Computed values

GFN1-xTB (tight binding) run on orthorhombic SnMo₃Se₈ (space group Imm2, #44) finished: volume = 20.3 Å³ per atom
PET-MAD-S 1.6 (machine-learned potential) run on SiSn (space group P-6m2) finished: volume = 27.0 Å³ per atom
PET-MAD-S 1.6 (machine-learned potential) run on InGa2Al3Sb6 (space group P31m) finished: volume = 30.1 Å³ per atom
PBE run on trigonal BaSr₂Ti₃O₉ (space group P3̄m1, #164), biaxial ε∥ = -2%, (0001) plane finished: volume = 12.2 Å³ per atom
PBE run on K3Cl2Br (space group I4/mmm), +3% uniaxial strain along [110] finished: volume = 34.9 Å³ per atom
PBEsol run on monoclinic In₂GaAlN₄ (space group Cm, #8), biaxial ε∥ = +2.4%, (001) plane finished: volume = 13.4 Å³ per atom
LDA run on tetragonal TaVS₅ (space group I4mm, #107), under an applied pressure of 2 GPa finished: volume = 28.9 Å³ per atom
PBE+D3(BJ) run on monoclinic SnGeGaSb₃Te₈ (space group Pm, #6), uniaxial strain ε = +2.4% along [010] finished: volume = 29.1 Å³ per atom
SevenNet-l3i5+D3(BJ) (machine-learned potential) run on tetragonal Sc₄InN₅ (space group I4/mmm, #139), biaxial ε∥ = +0.75%, (001) plane finished: volume = 11.7 Å³ per atom
PBEsol run on orthorhombic ZrTaNb₂N₄ (space group Pmm2, #25) finished: volume = 10.7 Å³ per atom
rev-vdW-DF2 run on rhombohedral VSiCSn (space group R3m, #160) finished: volume = 15.6 Å³ per atom
PBE run on delafossite LaCuO2 (space group R-3m), -0.75% biaxial strain in the (0001) plane finished: volume = 18.2 Å³ per atom [experimental value: unstrained LaCuO2 (R-3m): volume 18.10 Å³/atom (diffraction)]
PET-MAD-S 1.6 (machine-learned potential) run on trigonal YIn₂N₃ (space group P3̄m1, #164) finished: volume = 13.2 Å³ per atom
LDA run on BiNbC2 (space group P63mc) finished: volume = 18.6 Å³ per atom
CHGNet 0.3.0 (machine-learned potential) run on tetragonal Cs₂LiLaCl₆ (space group P4/mmm, #123), P4/mmm site ordering, fraction of unlike pairs = 67% finished: volume = 32.8 Å³ per atom
PBE+U run on rhombohedral Mn₃FeCr₂O₈ (space group R3̄m, #166) finished: volume = 11.6 Å³ per atom
PBEsol run on tetragonal KSnO₃ (space group P4mm, #99) finished: volume = 16.4 Å³ per atom
PBE run on rhombohedral Zr₄Ti₂NbN₇ (space group R3̄m, #166), biaxial ε∥ = -1%, (0001) plane finished: volume = 11.1 Å³ per atom
SevenNet-l3i5+D3(BJ) (machine-learned potential) run on orthorhombic BaSrTi₂O₆ (space group Imm2, #44) finished: volume = 12.6 Å³ per atom
Tersoff (force field) run on rhombohedral GeSi₁₃ (space group R3m, #160), biaxial ε∥ = +1.2%, (0001) plane finished: volume = 20.6 Å³ per atom
PBE run on orthorhombic Ba₂Hf₂O₅S (space group Pmmm, #47), under an applied pressure of 3 GPa finished: volume = 16.3 Å³ per atom
PET-OMat-S (machine-learned potential) run on γ-Ta₅Si₃ finished: volume = 16.1 Å³ per atom [experimental value: Ta5Si3 (I4/mcm): volume 15.76 Å³/atom (diffraction)]
PBE run on SiO2 (space group I41/amd) finished: volume = 8.8 Å³ per atom [experimental value: SiO2 (P3221): volume 12.58 Å³/atom (298 K, diffraction)]
SevenNet-0 (machine-learned potential) run on orthorhombic La₂YAl₃O₉ (space group Cmmm, #65), biaxial ε∥ = +3.6%, (001) plane finished: volume = 11.3 Å³ per atom
r²SCAN run on cubic AgBr (space group F4̄3m, #216) finished: volume = 30.4 Å³ per atom [experimental value: AgBr (Fm-3m): volume 24.04 Å³/atom (diffraction)]
PBEsol run on rock-salt SrO (space group Fm3̄m, #225), under an applied pressure of 6 GPa finished: volume = 16.0 Å³ per atom [experimental value: SrO (Fm-3m) at ambient pressure: volume 17.18 Å³/atom (diffraction)]
r²SCAN run on cubic GaN finished: volume = 11.4 Å³ per atom [experimental value: GaN (P63mc): volume 11.52 Å³/atom (diffraction)]
PBEsol run on CuBiC2O6 (space group R-3) finished: volume = 11.4 Å³ per atom
rev-vdW-DF2 run on tetragonal LiSn₂SbBr₈ (space group P4mm, #99) finished: volume = 39.4 Å³ per atom
r²SCAN+D3(BJ) run on Ta2MoReS8 (space group Cm), -1.2% biaxial strain in the (100) plane finished: volume = 18.1 Å³ per atom
r²SCAN run on orthorhombic Zn₂NiH₄ (space group Cmmm, #65) finished: volume = 8.0 Å³ per atom
SevenNet-l3i5 (machine-learned potential) run on trigonal MgGe₂ZnO₄ (space group P3m1, #156) finished: volume = 14.6 Å³ per atom